Computed values

According to rVV10, a two-dimensional crystal of Sn3S4Se2 in R3, rhombohedral (3L) has a cleavage energy of 0.38 J/m².
According to r2SCAN meta-GGA, Cd3S2Te in P6_3mc, hexagonal has a formation energy from the elements of -0.70 eV atom⁻¹.
According to DFT (PBEsol), the (100) face of FeCuCa2O3Se in P4/nmm, tetragonal (d_slab = 7.6 Å) has an average nearest-neighbor distance ⟨dNN⟩ of 2.107 Å, an extent of the slab's atomic coordinates along the surface normal of 6.477 Å and a shortest interatomic distance d_min of 1.843 Å.
According to AM05, Ga2O3 in R3m, rhombohedral has a theoretical widest band gap in the vicinity of the Fermi level of 1.958 eV and a theoretical energy of the lowest unoccupied state relative to the highest occupied state of 1.958 eV. Measurements on Ga2O3 (phase not stated) find a band gap of 4.8 eV (native surface oxide on Ga).
According to HSE06 hybrid DFT, AlAg2 in P-62m, hexagonal has a theoretical band gap Eg of 0.00 eV.
At the r²SCAN+D3(BJ)-ATM level, substitutional nitrogen on the carbon site in ScYCS in P6_3mc, hexagonal (substituted fraction x = 1/8) shows a theoretical energy of the lowest unoccupied state relative to the highest occupied state of 0.000 eV.
At the r2SCAN meta-GGA level, Al2Pd4YLa in P-6m2, hexagonal shows a length of lattice vector a of 4.389 Å and a c-axis lattice parameter of 9.459 Å.
According to MS0, the (10-11) surface of KTaO3 in R-3 (13.6 Å film) (remark: doubtful: it includes the strain energy of another functional's geometry) has a specific surface energy of 0.51 J/m².
According to TM, substitutional cerium on the calcium site in orthorhombic TiCaO3 in Pnma, orthorhombic (substituted fraction x = 1/8) has a theoretical widest band gap in the vicinity of the Fermi level of 2.527 eV and a theoretical energy of the lowest unoccupied state relative to the highest occupied state of 0.000 eV. Experiment gives undoped TiCaO3 (Pnma) a band gap of 3.2 eV (powder, 295 K, UV-vis absorption).
At the r²SCAN+D4 level, Al6Ga12O2N13As3 in Cm, monoclinic (two solute atoms near each other) (remark: doubtful: the cells may differ in a second way, such as a distortion that only some of them made, so their differences needn't come from the stated change) shows a pair interaction energy (negative = attractive) of -1.484 eV.
At the DFT-LDA level, substitutional cadmium on the aluminum site in AlInPAs in I2_12_12_1, orthorhombic (substituted fraction x = 1/8) shows a theoretical widest band gap in the vicinity of the Fermi level of 0.743 eV and a theoretical energy of the lowest unoccupied state relative to the highest occupied state of 0.000 eV.
According to r2SCAN meta-GGA, substitutional germanium on the phosphorus site (site 1 of 5) in ordered Ta0.375Nb0.625P in P1, triclinic (substituted fraction x = 1/16) has a theoretical energy of the lowest unoccupied state relative to the highest occupied state of 0.000 eV.